| Compound | Space group | Case | Theory | Remark | Result | expt. |
|---|---|---|---|---|---|---|
| alpha-CdSO₄ | - | - | r2SCAN+rVV10 | - | formation energy -1.6 eV/atom | formation enthalpy -933.4 kJ/mol, or -1.612 eV/atom (single crystal, 298 K) |
| BaTe₄O₉ | C2/c, monoclinic | - | HSEsol | of the electrons alone, at long wavelengths | refractive index 1.99; birefringence 0.169 | - |
| Cs₂Hg₃S₄ | Ibam, orthorhombic | - | HSE06, corrected for spin-orbit coupling | - | computed least direct gap 2.81 eV | optical gap 2.8 eV (roughly, at an unstated temperature) |
| α-SnSe | Pnma, orthorhombic | - | optB88-vdW, Reuss's bound, as under hydrostatic pressure | - | bulk modulus 27 GPa | bulk modulus 31 GPa (isothermal) |
| Tl₂Cd₂(SO₄)₃ | P2₁3, cubic | - | r2SCAN | - | formation energy -1.5 eV/atom | - |
| orthorhombic PdS₂ | - | - | HSE06+D3 | - | computed band gap 0.8 eV | band gap 0.7 eV |
| wurtzite CdSe | - | - | PBEsol | - | formation energy -0.6 eV/atom | formation enthalpy -143 kJ/mol (298 K, experimental value quoted from handbooks) |
| LaTi₂Al₂₀ | Fd3̄m, cubic | - | HSE06+D3 | - | magnetic moment 0.0 μB/atom | - |
| K₂EuSiSe₅ | P2₁/c, monoclinic | - | r2SCANh | - | formation energy -1.3 eV/atom | - |
| calciotantite (CaTa₄O₁₁) | - | - | rev-vdW-DF2 | - | computed band gap 3.6 eV | band gap 4.5 eV (optical transmission) |
| rock-salt TmTe | Fm3̄m, cubic | 4f in valence | PBE | the same as its TO mode, since it is a metal in this method | LO phonon at Γ 119 cm⁻¹ | zone-centre LO phonon 146 cm⁻¹ (IR reflectivity) |
| wolframite-type MnMoO₄ | - | - | RPBE | - | computed least direct gap 1.14 eV | - |
| Tl3AsS4 | Pnma | - | HSE06+D3 | - | formation energy -0.3 eV/atom | - |
| L21 Pd₂ZrIn | - | - | AM05 | - | volume 17 Å³/atom | - |
| Ba₃Sr₂Ti₅O₁₅ | C2/m, monoclinic | - | r2SCANh | - | lattice constant a 16.742 Å; lattice constant b 5.585 Å; lattice constant c 6.841 Å; cell angle β 105.80 degrees | - |
| C | Fd-3m | - | AM05 | without LO-TO splitting | highest zone-center phonon 1313 cm-1 | highest zone-centre phonon 1332 cm⁻¹ (diamond, single crystal, T2g, Raman) |
| ilmenite CoTiO₃ | - | - | revPBE | in its own antiferromagnetic order | magnetic moment 0.0 μB/atom | - |
| CaMgSi | Pnma, orthorhombic | - | BLYP | - | longitudinal speed of sound 6.65 km/s; transverse speed of sound 4.13 km/s; Debye temperature 472 K | - |
| vysotskite (PdS) | P42/m | - | r2SCAN | - | computed band gap 0.1 eV | band gap 1.6 eV |
| CaTa₂O₆ | Pnma, orthorhombic | - | RPBE | - | lattice constant a 11.304 Å; lattice constant b 7.631 Å; lattice constant c 5.485 Å | a = 11.068, b = 7.505, c = 5.378 Å (diffraction, on the paper's own axes) |
| chalcopyrite CuFeS₂ | - | - | PBE0 | - | computed least direct gap 2.42 eV | CuFeS2 (I-42d): smallest direct gap 0.76 eV (film, spectroscopic ellipsometry) |
| perovskite HoCoO₃ | - | - | r2SCAN0 | - | volume 10 Å³/atom | volume 10.27 Å³/atom (diffraction) |
| diamond-cubic Ge | Fd3̄m, cubic | - | PBE+D3 | the same as without the splitting, since it has no polar mode | highest phonon at Γ with LO-TO splitting 285 cm⁻¹ | zone-centre LO phonon 301 cm⁻¹ (diamond, 298 K) |
| filled skutterudite LaOs₄Sb₁₂ | - | - | optB88-vdW | - | volume 25 Å³/atom | - |